Calculated properties

AuNiZn$_{2}$ (Fm$\bar{3}$m); DFT-r2SCAN; electronic DOS in a window of about ±0.2 eV centered on the Fermi energy: 0.398 states/eV per atom; average electron speed at the Fermi level: 8.661 10⁵ m/s
LaVTaO$_{6}$ (P312); DFT-r2SCAN; electronic DOS in a window of about ±0.2 eV centered on the Fermi energy: 0.726 states/eV per atom; electron spin polarization in an energy window around E$_{F}$: 100 %; largest local magnetic moment (spin contribution): 1.035 Bohr magnetons
PdPtSbPb (P3m1); DFT-PBE; electronic DOS in a window of about ±0.2 eV centered on the Fermi energy: 0.446 states/eV per atom; average electron speed at the Fermi level: 7.635 10⁵ m/s
AgGaO$_{2}$ (P3m1); DFT (LDA) (remark: doubtful); electronic DOS in a window of about ±0.2 eV centered on the Fermi energy: 0.161 states/eV per atom
1T-PtSe$_{2}$, -3% biaxial strain in the (0001) plane, other dimensions held; optB88-vdW (remark: doubtful: it relaxed to a cell whose proportions differ from the given one's by over 8%); electronic DOS in a window of about ±0.2 eV centered on the Fermi energy: 0.163 states/eV per atom; average electron speed at the Fermi level: 3.491 10⁵ m/s; energy difference ΔE with respect to the unstrained lattice: 27.41 meV atom⁻¹; ⟨σ$_{∥}$⟩ (tension positive): -7.008 GPa
Ni2SeS (P-6m2); vdW-DF-cx; electronic DOS in a window of about ±0.2 eV centered on the Fermi energy: 0.658 states/eV per atom; average electron speed at the Fermi level: 3.636 10⁵ m/s
LiCaMg$_{2}$ (P4/mmm); DFT-PBE (remark: doubtful); electronic DOS in a window of about ±0.2 eV centered on the Fermi energy: 0.561 states/eV per atom
rhombohedral Bi (R-3m); BLYP (remark: doubtful: it relaxed to a cell whose proportions differ from the given one's by over 8%); electronic DOS in a window of about ±0.2 eV centered on the Fermi energy: 0.106 states/eV per atom
RuPt (P$\bar{6}$m2), -3% biaxial strain in the (11-20) plane; optB88-vdW; electronic DOS in a window of about ±0.2 eV centered on the Fermi energy: 1.326 states/eV per atom; average electron speed at the Fermi level: 3.626 10⁵ m/s; energy difference ΔE with respect to the unstrained lattice: 31.33 meV atom⁻¹; ⟨σ$_{∥}$⟩ (tension positive): -10.40 GPa
Pb$_{3}$Si (P$\bar{4}$m2); DFT-r2SCAN; electronic DOS in a window of about ±0.2 eV centered on the Fermi energy: 0.224 states/eV per atom; average electron speed at the Fermi level: 6.674 10⁵ m/s
BaSrPb$_{2}$O$_{6}$ (P4/mmm); DFT-PBEsol (remark: doubtful); electronic DOS in a window of about ±0.2 eV centered on the Fermi energy: 0.108 states/eV per atom
PdNiGeSi (Pm), +2.4% uniaxial strain along [100], other dimensions held; optB86b-vdW; electronic DOS in a window of about ±0.2 eV centered on the Fermi energy: 0.303 states/eV per atom
MgAg$_{2}$In (Fm$\bar{3}$m), on the lattice of LiAg2In; rVV10; electronic DOS in a window of about ±0.2 eV centered on the Fermi energy: 0.204 states/eV per atom; average electron speed at the Fermi level: 14.36 10⁵ m/s
CoCu (P-6m2), -1.6% biaxial strain in the (11-20) plane; DFT (LDA); electronic DOS in a window of about ±0.2 eV centered on the Fermi energy: 1.194 states/eV per atom; average electron speed at the Fermi level: 2.763 10⁵ m/s; electron spin polarization in an energy window around E$_{F}$: -65.57 %; largest local magnetic moment (spin contribution): 1.414 Bohr magnetons
MnNi2Co (P3m1); DFT-r2SCAN; electronic DOS in a window of about ±0.2 eV centered on the Fermi energy: 0.821 states/eV per atom; average electron speed at the Fermi level: 3.036 10⁵ m/s; electron spin polarization in an energy window around E$_{F}$: -42.84 %; largest local magnetic moment (spin contribution): 2.902 Bohr magnetons
ordered PtGe$_{0.5}$Si$_{0.5}$ (Pmc2$_{1}$), +1.5% shear strain between [100] and [001]; PW91; electronic DOS in a window of about ±0.2 eV centered on the Fermi energy: 0.247 states/eV per atom
La$_{2}$MgGe$_{3}$Si$_{3}$ (Amm2); revPBE; electronic DOS in a window of about ±0.2 eV centered on the Fermi energy: 0.345 states/eV per atom
ordered Sn$_{0.5}$Ge$_{0.5}$Se$_{2}$ (P2/m), -1.5% biaxial strain in the (100) plane; PBE+D3(BJ) (remark: doubtful); electronic DOS in a window of about ±0.2 eV centered on the Fermi energy: 0.141 states/eV per atom; energy difference ΔE with respect to the unstrained lattice: 4.054 meV atom⁻¹
Fe$_{2}$Co$_{3}$Ni$_{3}$ (Pmmm); DFT (LDA); electronic DOS in a window of about ±0.2 eV centered on the Fermi energy: 0.928 states/eV per atom; electron spin polarization in an energy window around E$_{F}$: -53.85 %; largest local magnetic moment (spin contribution): 2.614 Bohr magnetons
CuBiSe2 (R3m); SCAN; electronic DOS in a window of about ±0.2 eV centered on the Fermi energy: 0.299 states/eV per atom; average electron speed at the Fermi level: 3.128 10⁵ m/s
PbSi4C3Ge2 (R3m); optB88-vdW; electronic DOS in a window of about ±0.2 eV centered on the Fermi energy: 0.135 states/eV per atom
ScNbSe$_{6}$, freestanding sheet; DFT-PBEsol (remark: doubtful); electronic DOS in a window of about ±0.2 eV centered on the Fermi energy: 0.246 states/eV per atom
rock salt CrN (Fm$\bar{3}$m); DFT-r2SCAN (remark: not the ground state); electronic DOS in a window of about ±0.2 eV centered on the Fermi energy: 0.529 states/eV per atom; average electron speed at the Fermi level: 2.574 10⁵ m/s; electron spin polarization in an energy window around E$_{F}$: 80.20 %; largest local magnetic moment (spin contribution): 2.370 Bohr magnetons; vs expt.: ordered moment = 2.4 μB (for Cr, in the orthorhombic phase below the Néel point, by neutron diffraction)
ordered Ta$_{0.5}$Nb$_{0.5}$C (Imm2); DFT-PBE; electronic DOS in a window of about ±0.2 eV centered on the Fermi energy: 0.838 states/eV per atom; average electron speed at the Fermi level: 3.143 10⁵ m/s
TiPtSi$_{4}$ (Amm2), on the lattice of TiNiSi4; DFT (LDA); electronic DOS in a window of about ±0.2 eV centered on the Fermi energy: 0.545 states/eV per atom
CoCuAl (F$\bar{4}$3m), +1.5% biaxial strain in the (111) plane; DFT-PBEsol; electronic DOS in a window of about ±0.2 eV centered on the Fermi energy: 1.045 states/eV per atom; average electron speed at the Fermi level: 2.534 10⁵ m/s; electron spin polarization in an energy window around E$_{F}$: -42.87 %; largest local magnetic moment (spin contribution): 0.699 Bohr magnetons
VPF (Cmmm), on the lattice of NbPF; DFT-PBEsol; electronic DOS in a window of about ±0.2 eV centered on the Fermi energy: 0.585 states/eV per atom; electron spin polarization in an energy window around E$_{F}$: 38.89 %; largest local magnetic moment (spin contribution): 2.034 Bohr magnetons
D022 TaAl3 (I4/mmm), on the lattice of MoAl3; DFT-PBE; electronic DOS in a window of about ±0.2 eV centered on the Fermi energy: 0.148 states/eV per atom
Ti$_{2}$CSi (Pmmn), on the lattice of Zr2CSi; DFT-r2SCAN; electronic DOS in a window of about ±0.2 eV centered on the Fermi energy: 0.457 states/eV per atom
NiAs-type TiTe; MS2; electronic DOS in a window of about ±0.2 eV centered on the Fermi energy: 0.566 states/eV per atom; average electron speed at the Fermi level: 2.595 10⁵ m/s
TiCrS2 (P-3m1); DFT-r2SCAN; electronic DOS in a window of about ±0.2 eV centered on the Fermi energy: 0.419 states/eV per atom; average electron speed at the Fermi level: 3.111 10⁵ m/s; electron spin polarization in an energy window around E$_{F}$: 2.25 %; largest local magnetic moment (spin contribution): 3.307 Bohr magnetons
WNbS$_{4}$ (P$\bar{6}$m2), at 1.5 GPa; optB88-vdW; electronic DOS in a window of about ±0.2 eV centered on the Fermi energy: 0.447 states/eV per atom